Calculated properties

cubic BiBa₂SbO₆, +1% uniaxial strain along [111] / SevenNet-0 (machine-learned potential) / V/N: 16.4 Å3/atom; vs experiment: unstrained BiBa2SbO6 (Fm-3m): volume = 15.79 Å³/atom (diffraction)
CuSbOS (R3m, no. 160) / PBEsol+D3 / conduction-band effective mass: 0.56 m₀
NbTa₂HfN₄ (Cmmm, no. 65) / DFT (PBEsol) (remark: doubtful: it includes the strain energy of another functional's geometry) / enthalpy of formation: -1.33 eV per atom
CuCsI₃ (P6₃/mmc, no. 194), on the lattice of CsMnI3 / DFT-LDA / DOS near E_F (about ±0.2 eV): 1.172 states/eV per atom / largest on-site spin moment: 0.000 μB
brownmillerite In₂Sr₂O₅ (Ima2, no. 46), -0.8% uniaxial strain along [100] / HSE06@PBE / calculated bandgap energy: 2.32 eV
HgRu₂Si (P4/mmm, no. 123), +2.4% uniaxial strain along [110] / DFT (PBEsol) / V/N: 14.6 Å3/atom
MoFeBa₂Se₆ (I4/m, no. 87), at 6 GPa / MACE-MPA-0 (machine-learned potential) / V/N: 23.4 Å3/atom
Sn₂Si₃ (Imm2, no. 44) / PET-OMAD-S (machine-learned potential) / enthalpy of formation: 0.13 eV per atom
Ga₂PAs (P3m1, no. 156) / PBE+D3 (remark: without LO-TO splitting) / highest Γ-point phonon frequency: 354 cm⁻¹
TiN, on the lattice of TiC / DFT-LDA / DOS near E_F (about ±0.2 eV): 0.461 states/eV per atom / average band velocity magnitude at E_F: 6.594 10⁵ m/s
Ti2V2Si3Ge (Pm), -2% uniaxial strain along [010] / r2SCAN meta-GGA / DOS near E_F (about ±0.2 eV): 0.624 states/eV per atom / strain energy: 3.578 meV atom⁻¹ / uniaxial stress (tension positive): -4.027 GPa
LuTe (P6̄m2, no. 187) / r2SCAN+SOC (remark: doubtful: it includes the strain energy of another functional's geometry) / total energy with respect to the NaCl-type structure: -23.93 meV atom⁻¹
PbCsIF₂ (P4/mmm, no. 123) / DFT (PBE) / conduction-band effective mass: 0.26 m₀
Sn₃S₅Se (P3m1, no. 156) / PET-OMat-S+D3(BJ) (machine-learned potential) / shear modulus (VRH average): 19.05 GPa / aggregate Young's modulus Y (VRH): 48.79 GPa / elastic stiffness coefficient c11: 124.7 GPa / elastic stiffness coefficient c12: 38.02 GPa / elastic stiffness coefficient c13: 18.62 GPa / elastic stiffness coefficient c33: 27.69 GPa
ZnMg₅Se₆ (P4/mmm, no. 123) / r2SCAN meta-GGA / bulk elastic modulus: 68 GPa
CoFe₄ (R3̄m, no. 166), -3.6% biaxial strain in the (0001) plane / rSCAN (remark: doubtful) / DOS near E_F (about ±0.2 eV): 1.470 states/eV per atom
BiSi₃ (Im3̄m, no. 229), +1% biaxial strain in the (001) plane / r2SCAN meta-GGA / V/N: 21.2 Å3/atom
Mg₆SeSTe₄ (C222, no. 21) / PET-MAD-S 1.6+D3(BJ) (machine-learned potential) (remark: without LO-TO splitting) / highest Γ-point phonon frequency: 329 cm⁻¹
δ-ZrH2 (Fm-3m) / r2SCAN meta-GGA / V/N: 9.2 Å3/atom; vs experiment: ZrH2 (I4/mmm): volume = 9.13 Å³/atom (diffraction)
ZnCd₂SSe₂ (Cm, no. 8), +2% biaxial strain in the (100) plane / DFT (PBEsol) / V/N: 25.4 Å3/atom
CuPt₂Co₅ (P3m1, no. 156), +0.5% biaxial strain in the (0001) plane / DFT-LDA / DOS near E_F (about ±0.2 eV): 0.909 states/eV per atom / DOS spin polarization near E_F: -58.65 % / largest on-site spin moment: 1.819 μB
NbBiSr₂O₆ (P4/mmm, no. 123) / DFT-LDA (remark: doubtful: it includes the strain energy of another functional's geometry) / enthalpy of formation: -2.62 eV per atom
Mn3Fe3Ga2 (Amm2), -3% biaxial strain in the (010) plane / DFT (PBEsol) / net magnetic moment μ: 1.43 μB/atom
Ni₃Fe₃Si₂ (Pmmm, no. 47) / DFT (PBEsol) / DOS near E_F (about ±0.2 eV): 0.663 states/eV per atom / DOS spin polarization near E_F: -55.87 % / largest on-site spin moment: 2.134 μB